Simulation summary

## wurtzite MgS
MS1 results
atomic volume: 22.8 Å³ per atom
experimental value: MgS (Fm-3m): volume 17.61 Å³/atom (diffraction)